{"compound": "hexagonal NiMnGe", "space_group": "P6_3/mmc", "method": "r²SCAN", "spin polarisation of the current along its most favourable direction [%]": 0.0, "largest altermagnetic splitting between spin-up and spin-down bands [eV]": 0.00, "avg. altermagnetic splitting ΔE_avg [eV]": 0.000, "energy gain of the most stable altermagnetic configuration over the lowest non-altermagnetic one [meV per magnetic atom]": -104.7}
{"compound": "P5N5Cl10", "space_group": "P1", "method": "r2SCAN+D4", "volume per atom [Å³/atom]": 24, "experiment": "P5N5Cl10 (Pnma): volume 22.48 Å³/atom (120 K, diffraction)"}
{"compound": "Cu4Ba2O5Br2", "space_group": "I4/m", "method": "r2SCAN+rVV10", "ρ [g/cm^3]": 5.11, "energy above the lowest-energy combination of other phases [meV per atom]": 27, "cohesive energy (E_coh) [eV per atom]": 4.46}
{"compound": "USbN", "space_group": "P4/nmm", "method": "GGA-PBEsol", "ΔE(f → empty bands) in the Hubbard-I limit [eV]": 3.9}
{"compound": "half-Heusler HfPdSn", "space_group": "F-43m", "method": "GGA-PBEsol", "net spin moment [μB/atom]": 0.0}
{"compound": "YLaB4C4", "space_group": "P4/m", "method": "r²SCAN", "net spin moment [μB/atom]": 0.0}
{"compound": "Fe2MnTl2S5", "space_group": "Imm2", "method": "r²SCAN", "computed Eg (direct) [eV]": 0.71}
{"compound": "TlLi2BO4", "space_group": "I-42m", "method": "r²SCAN", "modulus of rigidity (G) [GPa]": 59, "elastic modulus [GPa]": 150}
{"compound": "Mg3LuTlS5", "space_group": "P2/m", "method": "HSE06 with spin-orbit coupling", "computed band gap [eV]": 2.2}
{"compound": "K2CoF6", "space_group": "Fm-3m", "method": "HSE", "ρ [g/cm^3]": 2.99}
{"compound": "LiIrS2O8", "space_group": "C2/m", "method": "r²SCAN", "formation energy [eV per atom]": -1.4}
{"compound": "Ba2NBr", "space_group": "R-3m", "method": "r²SCAN", "r2SCAN-calculated ε_inf": 4.98}